First-principles data

crystal, space group, system, method, result, measured
CaMg2NP, P4/mmm, -, MN15, calculated minimum direct energy gap 2.639 eV; median energy of optical transitions 6.502 eV, -
monoclinic InAlB2N4, "Pm, No. 6", fixed GaAlB2N4 cell, evGW@r2SCAN, calculated minimum direct energy gap 4.541 eV, -
rhombohedral Mg2Hg3S4Te, "R3m, No. 160", -, HSE06, calculated minimum direct energy gap 0.438 eV; hole eff. mass (directional harmonic avg.) 0.396 m0, -
orthorhombic BaPb2F6, "Immm, No. 71", -, DD-r2SCANH, calculated minimum direct energy gap 8.119 eV, -
rhombohedral AlBP2, "R3m, No. 160", at 8 gigapascals, mBEEF, calculated minimum direct energy gap 2.132 eV, -
monoclinic Y2B2O4SeS, "Cm, No. 8", -, r2SCAN+D3(BJ), calculated minimum direct energy gap 3.457 eV, -
hexagonal NaNbS2, "P-6m2, No. 187", -, HSE03, calculated minimum direct energy gap 1.677 eV, -
monoclinic CsSnFBr2, "P21/m, No. 11", at 3 gigapascals, HSE03+SOC, calculated minimum direct energy gap 3.413 eV, -
wolframite-type MgMoO4, P2/c, -, r2SCAN+rVV10, calculated minimum direct energy gap 2.955 eV, "MgMoO4 (C2/m): band gap = 4.97 eV (single crystal, optical absorption edge)"
trigonal Zn6SSe2Te3, "P3m1, No. 156", -, HSE06, calculated minimum direct energy gap 1.438 eV, -
cubic barium aluminum niobate, "Fm-3m, No. 225", -2.4% strain applied along the [111] axis, HSE06, calculated minimum direct energy gap 4.383 eV, -
B4NPAs2, P-4m2, -, PBE0-1/3, calculated minimum direct energy gap 2.518 eV, -
monoclinic TeSe2, "C2, No. 5", -0.8% strain applied along the [010] axis, HSE06+D3, calculated minimum direct energy gap 1.793 eV, -
CaHfSe3, P-1, -, PBEsol, calculated minimum direct energy gap 0.165 eV, -
calcium titanate-type magnesium aluminum oxide, -, -0.5% strain applied along the [001] axis, PBEsol, calculated minimum direct energy gap 5.114 eV, -
trigonal HfSn2SSe5, "P3m1, No. 156", -, DD-PBE0, calculated minimum direct energy gap 1.599 eV, -